{"compound": "titanium tantalum carbide (Ti10Ta5C12)", "space_group": "P31m", "system": "(2-1-12)-oriented surface", "method": "r2SCAN", "specific surface energy [J/m^2]": 2.5}
{"compound": "magnesium mercury telluride (Mg3HgTe4)", "space_group": "P-4m2", "method": "r²SCAN+rVV10", "shear elastic modulus [GPa]": 13, "Young modulus [GPa]": 35}
{"compound": "lithium selenide (Li3Se4)", "space_group": "C2/m", "method": "r²SCAN+D4", "total magnetic moment per atom [μB per atom]": 0.0}
{"compound": "aluminum tantalate", "space_group": "Pbcn", "method": "HSE06", "computed direct gap Eg^dir [eV]": 5.03}
{"compound": "delafossite CuRhO2", "space_group": "R-3m", "system": "temperature: 300", "method": "Boltzmann equation in the hybrid HSE06", "directionally averaged HSE06 κL at 300 K [W/mK]": 112.4, "min. principal κL (300 K, BTE, HSE06) [W/mK]": 101.82, "ratio of maximum to minimum directional lattice thermal conductivity at 300 K from the Boltzmann transport equation with HSE06": 1.16, "HSE06-BTE average phonon linewidth normalized by frequency at 300 K [%]": 0.30, "coherence fraction κC/κL at 300 K (HSE06, BTE) [%]": 0.00}
{"compound": "scandium tungsten boride (ScWB4)", "space_group": "Pbam", "method": "r2SCAN", "total magnetic moment per atom [μB per atom]": 0.0}
{"compound": "InGe2P", "space_group": "Pmn2_1", "method": "r2SCAN", "high-frequency dielectric constant": 13.50}
{"compound": "intermetallic Li2In3Sn3(0001)", "space_group": "R-3m", "method": "r2SCAN", "specific surface energy [J/m^2]": 0.3}
{"compound": "AlB2-type yttrium diboride", "method": "r2SCAN", "volume per atom [Å³ per atom]": 12, "lab value": "volume = 12.12 Å³/atom (diffraction)"}
{"compound": "Ni5O4(O2)", "space_group": "R-3m", "method": "r2SCAN", "shear elastic modulus [GPa]": 91, "Young modulus [GPa]": 239}
{"compound": "BaCa(O2)2", "space_group": "P-1", "method": "PBE0", "computed Eg [eV]": 5.4}
{"compound": "barium strontium titanium oxide (BaSr3Ti4O12)", "space_group": "I4mm", "method": "HSE06", "computed SOC-corrected band gap [eV]": 3.34, "lab value": "Ba0.25Sr0.75TiO3 (alloy, Pm-3m): band gap = 3.4 eV (film, UV-vis spectrophotometry)"}
{"compound": "lanthanum nitride (LaN2)", "space_group": "C2/c", "method": "r2SCAN", "volume per atom [Å³ per atom]": 15}
{"compound": "LiIn4P3TeS", "space_group": "Imm2", "method": "r²SCAN+rVV10", "volume per atom [Å³ per atom]": 26}
{"compound": "CsTeO2F", "space_group": "Cm", "method": "r²SCAN+rVV10", "bulk modulus B0 [GPa]": 27}
{"compound": "cesium germanide (CsGe)", "space_group": "P-43n", "system": "temperature: 300", "method": "r2SCAN", "lattice thermal conductivity along the most conductive direction at 300 K (BTE, r2SCAN) [W/mK]": 0.32, "isotopically pure average lattice thermal conductivity at 300 K (r2SCAN, BTE) [W/mK]": 0.32, "4ph scattering rate Γ_4ph normalised by the total rate for heat-carrying modes at 300 K (BTE with r2SCAN force constants) [%]": 7.8, "phonon mean free path at which the normalized cumulative κL reaches 0.5 (BTE with r2SCAN, T = 300 K) [nm]": 23.2, "lattice contribution to the thermal conductivity along a at 300 K (Boltzmann transport, r2SCAN functional) [W/mK]": 0.32, "lattice thermal conductivity along the b axis at 300 K (BTE, r2SCAN) [W/mK]": 0.32}
{"compound": "thionyl fluoride", "space_group": "P2_1", "system": "element: S, hole: whole", "method": "r2SCAN", "energy of the first peak relative to the first inflection point [eV]": 0.6}
{"compound": "Bi3Ti3O11", "space_group": "P2/c", "method": "r2SCAN", "crystal density [g/cm3]": 7.87, "decomposition energy (negative if stable) [meV/atom]": 44, "cohesive energy of the solid [eV/atom]": 5.39}
{"compound": "Li2LuScCO2", "space_group": "P2_1/m", "method": "r2SCAN", "bulk modulus B0 [GPa]": 129}
{"compound": "ZrRu2", "space_group": "P63/mmc", "system": "(10-12) surface", "method": "r2SCAN", "WF [eV]": 4.0}
{"compound": "alpha-rhombohedral boron", "method": "HSE06", "formation energy from the elements [eV/atom]": 0.0, "lab value": "B (amorphous): formation enthalpy = 0.9 kcal/mol (298 K, relative to crystalline beta boron)"}
{"compound": "Tc2Os2C", "space_group": "P63/mmc", "method": "r2SCAN", "crystal density [g/cm3]": 15.80, "cohesive energy of the solid [eV/atom]": 7.32, "density of states at the Fermi energy [per eV per atom]": 0.52}
{"compound": "LaZrSbO6", "space_group": "P312", "method": "PBE0", "computed Eg [eV]": 5.9}
{"compound": "CaLu3CO3", "space_group": "I4_132", "method": "r2SCAN", "crystal density [g/cm3]": 9.56, "decomposition energy (negative if stable) [meV/atom]": 2, "cohesive energy of the solid [eV/atom]": 6.48, "density of states at the Fermi energy [per eV per atom]": 0.21}
{"compound": "ZnGa2SiN4", "space_group": "I-42m", "method": "HSE06 with spin-orbit coupling where it matters, at 300 K", "electron density-of-states effective mass (HSE06) [m_0]": 0.27}
{"compound": "thallium mercury sulfide (Tl2HgS2)", "space_group": "P-1", "method": "r2SCAN", "crystal density [g/cm3]": 7.58, "decomposition energy (negative if stable) [meV/atom]": 35, "cohesive energy of the solid [eV/atom]": 2.44}
{"compound": "yttrium aluminum nitride (YAl2N3)", "space_group": "Cmc2_1", "method": "r2SCAN", "volume per atom [Å³ per atom]": 12}
{"compound": "calcium lutetium oxide (CaLu2O4)", "space_group": "Fd-3m", "method": "r2SCAN", "volume per atom [Å³ per atom]": 15, "lab value": "CaLu2O4 (Pnma): volume = 13.29 Å³/atom (diffraction)"}
{"compound": "intermetallic SrAuAl4(001)", "space_group": "Cmcm", "method": "r2SCAN", "specific surface energy [J/m^2]": 0.9}
{"compound": "Pt3B2S6", "space_group": "P6/m", "method": "r2SCAN", "volume per atom [Å³ per atom]": 24}
{"compound": "osmium digermanide", "space_group": "C2/m", "system": "start: r²SCAN", "method": "G₀W₀@r²SCAN", "excited-electron lifetime at 2 eV from one-shot GW [fs]": 16.3, "λ_IMFP of electrons at an energy of 2 eV (G0W0) [nm]": 8.0, "hot-hole lifetime at 2 eV (G0W0) [fs]": 19.6, "hole IMFP at 2 eV (G0W0) [nm]": 6.4, "λ_IMFP of electrons at an energy of 5 eV (G0W0) [nm]": 2.5}
{"compound": "thallium gallium telluride", "space_group": "I4/mcm", "method": "r²SCAN+rVV10", "computed Kane energy at the minimum direct band gap [eV]": 0.00}